DFT results

With DFT (PBEsol), we obtain for cubic NiO (Fm-3m) (remark: doubtful) a cell volume per atom of 8.6 Å3/atom. In the lab, it shows a volume of 9.12 Å³/atom (diffraction). Calculations on orthorhombic SrCaCo$_{2}$O$_{5}$ (Pmmm) (-2.4% biaxial strain in the (001) plane) with MACE-MPA-0 (machine-learned potential) yield a cell volume per atom of 12.0 Å3/atom.